First-principles data

CuAl (space group #166), under uniaxial strain of -1.2% in the [0001] direction
functional: EAM (force field)
remark: without LO-TO splitting
highest phonon wavenumber at q = 0 (without LO–TO splitting): 304 cm^-1

Sn2Au7Rb4 (space group #166), under uniaxial strain of -0.75% in the [0001] direction
functional: DFT-r2SCAN
mean transverse strain ε_trans: 0.285 %

Zr3GeO8 (space group #47)
functional: mBJ
directionally averaged hole effective mass (harmonic mean): 2.677 m_e

stannite Cu2HgSiTe4 (space group I-42m), -1.2% biaxial strain in the (001) plane
functional: DFT-PBEsol
atomic volume: 27.1 A^3/atom

PdK2Cl4 (space group #123)
functional: PET-OMAD-S+D3(BJ) (machine-learned potential)
remark: without LO-TO splitting
highest phonon wavenumber at q = 0 (without LO–TO splitting): 336 cm^-1
experimental value: highest zone-centre phonon 336 cm⁻¹ (vibrational spectroscopy)

CdZnTe2 (space group P3m1)
functional: DFT-PBEsol
frequency of the lowest Γ-point optical mode (negative values denote imaginary frequencies): 31.35 cm^-1

TiMo2NbS8 (space group P3m1), +1% biaxial strain in the (0001) plane
functional: PBE+D3(BJ)
density of electronic states g(E) within roughly 0.4 eV on either side of the Fermi level: 0.312 states/eV per atom
strain-induced change in total energy: 2.371 meV/atom
direction-averaged in-plane stress σip (positive for tension): 2.434 GPa

SnNiCaO4 (space group #62)
functional: DFT-r2SCAN
magnetization M: 0.29 μB per atom

ordered PbS0.5Se0.5, free-standing 2D crystal
functional: PET-OMat-S (machine-learned potential)
average two-dimensional elastic modulus E2D: 33.86 N/m

CdSbInS4 (space group #82)
functional: PET-OMAD-S (machine-learned potential)
remark: without LO-TO splitting
highest phonon wavenumber at q = 0 (without LO–TO splitting): 298 cm^-1

NiSe, free-standing 2D crystal, biaxial strain ε∥ = +2%
functional: DFT-PBE
average nearest-neighbor distance: 2.345 angstrom
vertical distance between the top and bottom atoms: 2.490 angstrom
minimum first-shell coordination distance d_min of Ni: 2.345 angstrom
largest Ni–ligand distance in the first coordination shell: 2.345 angstrom

NbTiCSi (space group #160), at 6 GPa
functional: rev-vdW-DF2
density of electronic states g(E) within roughly 0.2 eV on either side of the Fermi level: 0.580 states/eV per atom
mean carrier speed at the Fermi energy: 4.267 10⁵ m/s

Sr2N (space group #166), under uniaxial strain of +1% in the [0001] direction
functional: DFT-PBEsol
mean transverse strain ε_trans: -0.041 %

Pt6CoFe (space group #99)
functional: DFT-PBE
remark: doubtful: it includes the strain energy of another functional's geometry
ΔHf: -0.11 eV/atom

Mn3ReHf9As (space group #194)
functional: DFT-PBE
magnetization M: 0.00 μB per atom

α-GeTe (space group #160)
functional: r2SCAN+rVV10
atomic volume: 27.1 A^3/atom
experimental value: GeTe (Fm-3m): volume 27.16 Å³/atom (diffraction)

ordered Ga1.5Al0.5O3 (space group #146), +1.5% (0001) biaxial strain
functional: HSE06@PBE
calculated smallest valence-to-conduction band gap at the same k-point: 4.427 eV
experimental value: Ga1.5Al0.5O3 (alloy, monoclinic beta, C2/m): band gap 5.15 eV (film, XPS energy loss onset)

SnNiAg2 (space group #31)
functional: DFT-PBE
density of electronic states g(E) within roughly 0.2 eV on either side of the Fermi level: 0.464 states/eV per atom

Ba3Hf3Al2As2 (space group P-4m2)
functional: SevenNet-l3i5 (machine-learned potential)
ΔHf: 0.01 eV/atom

WMoO4 (space group Cmmm), +1.5% uniaxial strain along [010], other dimensions held
functional: DFT-r2SCAN
total DOS at the Fermi energy: 0.281 states/eV per atom
strain-induced change in total energy: 5.230 meV/atom
tension-positive uniaxial stress: 10.01 GPa

Al2CuIr (space group #156)
functional: SevenNet-0 (machine-learned potential)
elastic stiffness constant C44: 40.76 GPa
νH: 0.368
longitudinal acoustic velocity (polycrystalline average): 4.280 km/s
shear sound speed (polycrystalline): 1.956 km/s
Debye temperature (elastic): 269.7 K

AlWN (space group #129)
functional: DFT-PBE
ΔHf: -0.07 eV/atom

CsCl-type RbCl, +2% (111) biaxial strain
functional: SevenNet-0+D3(BJ) (machine-learned potential)
strain-induced change in total energy: 2.115 meV/atom
direction-averaged in-plane stress σip (positive for tension): 0.548 GPa

TiCuAg2 (space group #123), at 16 GPa
functional: AM05
magnetization M: 0.39 μB per atom